Simulation summary

## AgHgN [P-6m2]
SevenNet-l3i5 (machine-learned potential) results
enthalpy of formation: 0.86 eV/atom

## FeMnPtNi [Pmmm]
GGA-PBE results
remark: not the ground state
density of states within about 0.2 eV of the Fermi energy: 1.130 states/eV per atom
average vF: 2.854 10⁵ m/s
spin polarization near the Fermi level: 25.09 %
largest local spin magnetic moment μ_spin: 2.720 μ_B

## CuI [Fm-3m]
PBE+D3(BJ) results
volume per atom: 22.5 A^3/atom
experiment: CuI (F-43m): volume 29.08 Å³/atom (diffraction)

## MgCdZn2O4 [Amm2], -0.75% uniaxial deformation along [010]
HSE06@PBE results
calculated minimum direct energy gap: 2.242 eV

## Na3V6N11 [P4bm], at 2.5 GPa
GGA-PBEsol results
hole effective mass (harmonic mean over directions): 1.568 m_0

## wurtzite cadmium selenide, -1% uniaxial deformation along [0001]
PBEsol+D3(BJ) results
remark: without LO-TO splitting
highest phonon wavenumber at q = 0 (without LO–TO splitting): 203 cm-1

## aluminum antimonide [P6_3/mmc]
GGA-PBEsol results
volume per atom: 23.1 A^3/atom
experiment: AlSb (F-43m): volume 28.86 Å³/atom (diffraction)

## copper(II) sulfate [F-43m]
GGA-PBE results
volume per atom: 20.6 A^3/atom
experiment: CuSO4 (Pnma): volume 11.30 Å³/atom (diffraction)

## HfVNi2 [P4/mmm]
SevenNet-l3i5 (machine-learned potential) results
enthalpy of formation: -0.27 eV/atom

## YSc2N3 [P-3m1], -0.8% uniaxial strain along [1-100]
PET-OMAD-S+D3(BJ) (machine-learned potential) results
remark: without LO-TO splitting
highest phonon wavenumber at q = 0 (without LO–TO splitting): 655 cm-1

## hcp platinum [P6_3/mmc], +4.5% equibiaxial strain in (0001)
LAK results
remark: doubtful
density of states within about 0.2 eV of the Fermi energy: 2.423 states/eV per atom

## Ga3P2As [I-4m2]
GGA-PBEsol results
volume per atom: 20.9 A^3/atom

## Y2Sc3InN6 [Cm]
SevenNet-0 (machine-learned potential) results
volume per atom: 12.9 A^3/atom

## Zn2MnAs2O9 [I4cm]
PBE+U results
net magnetization: 0.21 μB per atom

## Cd3HgS3Se [P3m1]
GGA-PBEsol results
enthalpy of formation: -0.52 eV/atom

## moncheite (platinum ditelluride), +1% uniaxial deformation along [0001]
rev-vdW-DF2 results
remark: without LO-TO splitting
highest phonon wavenumber at q = 0 (without LO–TO splitting): 164 cm-1

## α-cobalt [P6_3/mmc]
EAM (force field) results
G_VRH: 93.25 GPa
Hill-averaged Young's modulus: 241.3 GPa
second-order elastic constant C11: 313.3 GPa
second-order elastic constant C12: 146.0 GPa
second-order elastic constant C13: 119.9 GPa
second-order elastic constant C33: 361.2 GPa
experiment: shear modulus 76.532 GPa, Young's modulus 209 GPa (hexagonal), C11 307 GPa (hcp), C12 165 GPa (hcp, single crystal, 298 K, adiabatic), C13 103 GPa (hcp), C33 358 GPa (hexagonal, 298 K)

## CrS2 [Fd-3m], no spin
DFT-LDA results
remark: doubtful: it includes the strain energy of another functional's geometry
total energy with respect to the ferromagnetically initialized calculation: 173.3 meV per Cr atom

## bismuth(III) selenide [Immm]
DFT-LDA results
remark: doubtful: it includes the strain energy of another functional's geometry
energy relative to the R-3m phase: 220.4 meV per atom

## Pd2PtCo3O6 [C2/m]
PET-OMAD-S (machine-learned potential) results
volume per atom: 10.1 A^3/atom

## fcc copper
DFT-LDA results
volume per atom: 10.9 A^3/atom
experiment: volume 11.50 Å³/atom (diffraction)

## ScAlN2 [P4/mmm], -1.2% equibiaxial strain in (100)
GGA-PBEsol results
calculated minimum direct energy gap: 0.469 eV

## ZrTiN2 [C2/m], -3% uniaxial deformation along [001]
vdW-DF-cx results
density of states within about 0.4 eV of the Fermi energy: 0.383 states/eV per atom

## FeInO3 [R32]
PBEsol0 results
calculated energy gap: 4.40 eV

## beta-dichromium nitride, +1.5% equibiaxial strain in (0001)
r²SCAN+rVV10 results
density of states within about 0.2 eV of the Fermi energy: 0.942 states/eV per atom

## Ge2SbScSe5, ultrathin sheet
GGA-PBEsol results
remark: doubtful
valence band maximum below the vacuum level: 4.85 eV

## modderite (cobalt arsenide)
PW91 results
calculated energy gap: 0.00 eV
experiment: band gap 0 eV (metallic, no gap)

## Hf2SnSiO8 [I-4m2]
r²SCAN results
calculated minimum direct energy gap: 4.196 eV

## boron nitride [P6_3/mmc], +3.6% equibiaxial strain in (0001)
rVV10 results
strain energy: 70.86 meV per atom
⟨σ∥⟩ (tension positive): 31.52 GPa

## IrCo3Si4 [R3], +2% uniaxial deformation along [0001]
GFN1-xTB (tight binding) results
volume per atom: 12.4 A^3/atom

## monoclinic zirconium molybdate [C2/c], +2% uniaxial deformation along [100]
GGA-PBE results
calculated energy gap: 2.82 eV

## MnCoNi6 [P4/mmm], -1.6% equibiaxial strain in (001)
GGA-PBEsol results
volume per atom: 10.5 A^3/atom